| crystal | symmetry | system | experimental value | functional | result |
|---|---|---|---|---|---|
| chalcopyrite ZnSnAs2 | I-42d | - | - | AM05 | elastic constant C33 89.4 GPa; elastic constant C44 43.3 GPa; elastic constant C66 43.4 GPa |
| Na2Ti2Sb2O | #139 | - | volume = 20.40 Å³/atom (diffraction) | LAK | cell volume per atom 21 A^3/atom |
| HgSb4S8 | C2/c | - | - | PBE0 | formation energy -0.2 eV atom⁻¹ |
| garnet-type Co3Al2Si3O12 | - | - | - | r²SCAN | elastic constant C44 92.1 GPa; elastic constant C66 92.1 GPa |
| Sc3CrO6 | #148 | - | - | AM05 | magnetization M 0.3 μB per atom |
| BaSnS2 | P21/c | - | - | revPBE+D3 | formation energy -1.4 eV atom⁻¹ |
| cubic SrF2 | Fm-3m | on the r2SCAN structure | cohesive energy = 5.28 eV per atom (heats of formation) | RPA | E_coh 5.19 eV atom⁻¹ |
| Mg10Si3O14(OH)4 | #34 | - | volume = 8.94 Å³/atom (diffraction) | rVV10 | cell volume per atom 9 A^3/atom |